DFT results

Hf1 S4 W1 in #115 | DFT (PBEsol) | formation energy: -0.69 eV/atom
TbCoGa5 in P4/mmm, +3.6% biaxial strain in the (100) plane | PET-OMat-S (machine-learned potential) | energy relative to the unstrained cell: 23.59 meV/atom | mean in-plane stress, positive in tension: 5.456 GPa
WNb2ReS8 in Pmm2, -3% biaxial strain in the (001) plane | r²SCAN+D3(BJ) | lattice constant a: 3.128 Å | lattice constant b: 11.86 Å | lattice constant c: 5.646 Å | density: 6.442 g/cm³ | mean distance to the nearest neighbour: 2.399 Å | shortest distance from W to its first shell of neighbours: 2.393 Å
Lu2 Mn2 O7 in #227 | PBE+U | volume: 11.0 Å³/atom
Cd1 Co1 O6 Zn4 in #146 | DFT-LDA | largest spin moment on one atom: 2.457 μB
Mo1 O5 Zr1 in #6, (010) plane strained biaxially by -1% | PBE0@PBE | computed smallest direct gap: 3.208 eV
Al1 Ga5 P6 in #6 | DFT-LDA (remark: doubtful: it includes the strain energy of another functional's geometry) | formation energy: -0.42 eV/atom
titanium disulphide (TiS<sub>2</sub>) in #164, (0001) plane strained biaxially by +3% | DFT-LDA | lowest optical phonon at the zone centre (negative if imaginary): 160.0 cm⁻¹
O6 Pb2 Sc1 Ta1 in #38, +0.5% [001] uniaxial strain | MACE-MPA-0 (machine-learned potential) (remark: without LO-TO splitting) | highest zone-center phonon frequency: 711 cm-1; vs lab value: unstrained O6 Pb2 Sc1 Ta1 (Fm-3m): highest zone-centre phonon = 830 cm⁻¹ (Raman scattering)
wurtzite InP in P63mc | PBE0 | computed smallest direct gap: 1.783 eV; vs lab value: InP (P63mc): band gap = 1.42 eV (nanostructure, 300 K, photoluminescence)
Ge1 Sb2 Se2 Te2 in #119 | SevenNet-l3i5 (machine-learned potential) | lowest optical phonon at the zone centre (negative if imaginary): -102.1 cm⁻¹
Fe1 Pd2 Pt1 in #225 | DFT (PBE) | net magnetic moment: 0.99 μB/atom
Al3 Cu3 Ni2 in #99, at a pressure of 5 GPa | BLYP | computed band gap: 0.00 eV
Mo2 O7 Se1 V1 W1 in #8 | PBE+D3(BJ) | density of states within about 0.4 eV of the Fermi level: 0.180 states/eV per atom
N2 P1 Sb1 Sr6 in #123 | PET-OMat-S (machine-learned potential) | shear modulus (Hill average): 38.29 GPa | Young's modulus (Hill average): 90.33 GPa | elastic constant C11: 105.8 GPa | elastic constant C12: 18.63 GPa | elastic constant C13: 16.96 GPa | elastic constant C33: 106.1 GPa
ordered Al<sub>0.2</sub>Sc<sub>0.8</sub>N in #166, +2% equibiaxial strain in (0001), other strain components zero | DFT (r2SCAN) | energy relative to the unstrained cell: 14.62 meV/atom | mean in-plane stress, positive in tension: 10.44 GPa
N6 Nb5 Ta1 in #155, at a pressure of 6 GPa | DFT (PBE) | density of states within about 0.4 eV of the Fermi level: 0.116 states/eV per atom
Co3 Fe2 Ni3 in #115 | DFT (r2SCAN) | net magnetic moment: 1.60 μB/atom
GeSi5 in P3m1, +2.25% biaxial strain in the (0001) plane | DFT-LDA | energy relative to the unstrained cell: 13.17 meV/atom | mean in-plane stress, positive in tension: 4.513 GPa
Nb2 P3 Ta1 in #5 | hybrid DFT (HSE06) (remark: doubtful: it includes the strain energy of another functional's geometry) | energy relative to the Cc order: -0.077 meV/atom
zinc silicon nitride (ZnSiN<sub>2</sub>) in #156, +2.25% equibiaxial strain in (0001), other strain components zero | DFT (PBEsol) (remark: without LO-TO splitting) | highest zone-center phonon frequency: 967 cm-1
zircon-type lutetium vanadate, +4.5% strain along the [001] axis, no transverse cell relaxation | HSEsol | computed smallest direct gap: 4.197 eV; vs lab value: unstrained LuVO4 (I41/amd): band gap = 3.76 eV (optical absorption)
Ge2 Hf3 in #127 | WC | density of states within about 0.2 eV of the Fermi level: 0.697 states/eV per atom
ordered AlP<sub>0.5</sub>As<sub>0.5</sub> in #156, (0001) plane strained biaxially by +3.6% | DFT (PBE) (remark: doubtful) | static dielectric constant: 11.6
digallium trisulfide (Ga<sub>2</sub>S<sub>3</sub>) in #167, (0001) plane strained biaxially by +1.2% | CHGNet 0.3.0 (machine-learned potential) | volume: 19.6 Å³/atom; vs lab value: unstrained Ga2S3 (Cc): volume = 21.34 Å³/atom (294 K, diffraction)
Pt1 S8 Sn3 in #12 | DFT-LDA | volume: 20.6 Å³/atom
Cu1 Mn1 O2 in #2, (001) plane strained biaxially by +1.5% | DFT (PBEsol) | volume: 11.4 Å³/atom; vs lab value: unstrained Cu1 Mn1 O2 (C2/m): volume = 11.38 Å³/atom (diffraction)
Ge1 Si1 Ta1 Ti1 in #47, (001) plane strained biaxially by -3% | AM05 (remark: doubtful: the average over energy may be far from the value at the Fermi level itself, and can even change the other way) | density of states within about 0.2 eV of the Fermi level: 0.527 states/eV per atom
HfGeO4 in Cmmm | hybrid DFT (HSE06) | computed band gap: 3.19 eV
SnSi3C2Ge2 in Pmm2, -1.2% biaxial strain in the (100) plane | DFT (PBEsol) | density of states within about 0.2 eV of the Fermi level: 0.229 states/eV per atom | energy relative to the unstrained cell: 3.080 meV/atom | mean in-plane stress, positive in tension: -2.390 GPa
LiHgB2C2 in P-3m1, at 4 GPa | r²SCAN+D3(BJ)-ATM | volume: 9.9 Å³/atom
Hf3AlN in Cmcm, +2.25% biaxial strain in the (001) plane, other dimensions held | DFT (PBE) | density of states within about 0.2 eV of the Fermi level: 0.492 states/eV per atom | energy relative to the unstrained cell: 17.38 meV/atom | mean in-plane stress, positive in tension: 7.070 GPa